DFT results

Fe5LiS8 (space group R-3m, rhombohedral) by r2SCAN linear response, Monte Carlo -> linear-response Curie temperature TC 970 K
Be2O5Y2 (space group C2/c, monoclinic) by diffusion Monte Carlo on cohesion (with LDA's fixed nodes, against r2SCAN) -> diffusion Monte Carlo correction to the cohesive energy -0.03 eV atom⁻¹
AsCoGe (space group P21/c, monoclinic) by DFT (r2SCAN) -> calculated bandgap 0.00 eV
GdWO4Br (space group P-1) by r2SCAN+rVV10 -> formation energy per atom -2.73 eV atom⁻¹
BaO8S2Sn (space group P1, triclinic), spin-restricted by DFT-PBE -> calculated direct band gap 4.37 eV
BaLa2S6 (space group Pmn21, orthorhombic) by r2SCAN+rVV10 -> volume per atom 25.1 Å^3/atom
Cu2F7Rb (space group P4/nbm, tetragonal) by DFT (r2SCAN) -> calculated direct band gap 1.62 eV
F4Fe2MnO2 (space group Pnnm, orthorhombic) by r2SCAN+U -> maximum local magnetic moment 4.23 μ_B, magnetization 0.00 T, energy advantage of parallel spin alignment over the best alternative arrangement -164 meV per magnetic atom
Cu2O7V2 (space group Fdd2, orthorhombic), bands: r2scan, kelvin: 600 by r2SCAN+DMFT on the frontier bands at 600 K, paramagnetic -> paramagnetic gap from DMFT on the frontier bands 1.9 eV, long-time local moment mz (frontier-band DMFT, PM phase) 1 μ_B [measured: Cu2O7V2 (Fdd2): band gap = 2.13 eV (powder, diffuse reflectance)]
Al4As5Ga (space group P21, monoclinic) by hybrid DFT (HSE06) -> calculated direct band gap 2.31 eV
O11Ti6 (space group C2/m, monoclinic) by r2SCAN+U -> volume per atom 12.1 Å^3/atom [measured: volume = 11.48 Å³/atom (diffraction)]
Cl5Cs2Gd (space group Cmcm, orthorhombic) by r2SCAN+rVV10 -> calculated bandgap 4.39 eV
Ca2Si (space group Fm-3m, cubic) by hybrid DFT (HSE06) -> calculated bandgap 1.01 eV [measured: Ca2Si (Pnma): band gap = 0.9 eV (298 K, from conductivity slope or optical absorption edge, not stated which)]
F2H5P (space group P1, triclinic) by r2SCAN+D4 -> volume per atom 12.0 Å^3/atom
AcCl2F (space group P63/mmc) by r2SCAN+rVV10 -> low-frequency dielectric constant 7.8
BNi5Se2 (space group I4/mcm, tetragonal) by DFT-PBE -> calculated density 7.82 g/cc, decomposition energy (negative if stable) 210 meV/atom, atomization energy per atom 4.48 eV atom⁻¹, Fermi-level density of states 0.54 per eV per atom
Fe5Rh3 (space group Im-3m, cubic) by DFT-PBE -> calculated density 9.25 g/cc, decomposition energy (negative if stable) 13 meV/atom, atomization energy per atom 5.25 eV atom⁻¹, Fermi-level density of states 0.57 per eV per atom
CoK3S3 (space group C2/m, monoclinic) by DFT (r2SCAN) -> volume per atom 28.0 Å^3/atom
HfO3Pb (space group R-3c, rhombohedral) by DFT-PBE -> calculated density 10.10 g/cc, decomposition energy (negative if stable) 18 meV/atom, atomization energy per atom 6.24 eV atom⁻¹
Pb(OH)4 (space group Fdd2) by r2SCAN+rVV10 -> volume per atom 8.5 Å^3/atom
O12Sn3Sr4V (space group P21, monoclinic) by r2SCANh -> net magnetization 0.00 Bohr magnetons per atom
CrF4Sr (space group I4/mcm, tetragonal) by r2SCAN+U (remark: the magnetic order is undecided) -> maximum local magnetic moment 3.07 μ_B, magnetization 0.53 T, energy advantage of parallel spin alignment over the best alternative arrangement 0.0 meV per magnetic atom
AgF7Ru (space group P21, monoclinic), transition: Néel by PBE force theorem -> paramagnetic Curie temperature θp (force theorem) -46 K, force-theorem magnon bandwidth 23 meV, spin-wave velocity c from force-theorem calculations 12.8 km s⁻¹
O2Ti (space group Fd-3m, cubic) by hybrid DFT (HSE06) -> calculated direct band gap 5.00 eV, calculated density 1.85 g/cc, decomposition energy (negative if stable) 62 meV/atom [measured: O2Ti (anatase, I41/amd): smallest direct gap = 3.98 eV (experiment quoted from earlier work); O2Ti (tetragonal): density = 4.25 g/cm³ (theoretical (fully dense))]
Ac4Mn (space group P-3m1, trigonal) by DFT (r2SCAN) -> calculated bandgap 0.00 eV
CdMg2Te5Zn2 (space group I-4m2, tetragonal) by HSEsol -> formation energy per atom -0.73 eV atom⁻¹
CeO7U2 (space group Cm, monoclinic) by r2SCAN+U (remark: the magnetic order is undecided) -> net magnetization 0.20 Bohr magnetons per atom
Cs2F6Ge (space group Fm-3m, cubic) by DFT (r2SCAN) -> calculated density 4.15 g/cc, atomization energy per atom 4.19 eV atom⁻¹ [measured: density = 4.1 g/cm³ (I1_1)]
Pd2Sb (space group P21/m), no spin by DFT (r2SCAN) -> calculated density 10.53 g/cc, atomization energy per atom 4.01 eV atom⁻¹, Fermi-level density of states 0.434 per eV per atom [measured: Pd2Sb (naldrettite, Cmc21): density = 10.694 g/cm³ (calculated from X-ray cell)]
BaHgSn (space group P63/mmc, hexagonal), compare: mixture by PBEsol against the same mixture -> formation energy with respect to competing phases (PBEsol) -15 meV/atom
Nb4O5 (space group P42/nmc, tetragonal) by DFT (r2SCAN) -> volume per atom 11.9 Å^3/atom [measured: volume = 11.83 Å³/atom (diffraction)]
rock salt CoO (space group Fm-3m, cubic) by r2SCAN+U+rVV10 -> calculated density 6.50 g/cc, decomposition energy (negative if stable) -84 meV/atom [measured: density = 6.44 g/cm³ (single crystal, 298 K)]